DFT results

[PET-OMAD-S (machine-learned potential)] MoAs (space group No. 109), fixed NbAs cell: shear modulus (Hill average) = 58.22 GPa, Young's modulus (Hill average) = 152.2 GPa, elastic constant C11 = 196.4 GPa, elastic constant C12 = 116.7 GPa, elastic constant C13 = 94.85 GPa, elastic constant C33 = 181.2 GPa
[PBEsol] SrO, two-dimensional crystal: electron affinity = 1.2 eV
[MS2] WNb2CN2 (space group No. 107): density of states within about 0.2 eV of the Fermi level = 0.413 states/eV per atom
[PBE] NiFe2VP2 (space group No. 26): formation energy = -0.4 eV per atom
[PBE] defect chalcopyrite In2CdSe4: mean electron effective mass = 0.12 electron masses [observed: In2CdSe4 (phase not stated): electron mass = 0.15 m_e (approximate, nearly independent of composition across the In2CdSe4-CdIn2Te4 alloys, thermoelectric power)]
[WC] SnHfO4 (space group No. 115): formation energy = -2.6 eV per atom
[r²SCAN] RbNiCl3 (space group P63/mmc), +2% uniaxial strain along [0001]: volume = 25 Å³ per atom [observed: unstrained RbNiCl3 (P63/mmc): volume = 24.74 Å³/atom (diffraction)]
[MACE-MPA-0+D3(BJ) (machine-learned potential)] ordered Cd0.625Zn0.375Te (space group No. 8): formation energy = -0.4 eV per atom
[PBE] GaMn3 (space group No. 11), +1% (010) biaxial strain: calculated band gap = 0.0 eV [observed: unstrained GaMn3 (tetragonal DO22, I4/mmm): band gap = 0 eV (a metal, no gap)]
[PBE] Al2YLaO6 (space group No. 121), under 3 GPa pressure: hole mass (harmonic mean over directions) = 1.056 m_e
[LDA] Ni2PCl (space group No. 99): calculated band gap = 0.0 eV
[GFN1-xTB (tight binding)] SnSi2Ge3 (space group Cm), Cm order: volume = 24 Å³ per atom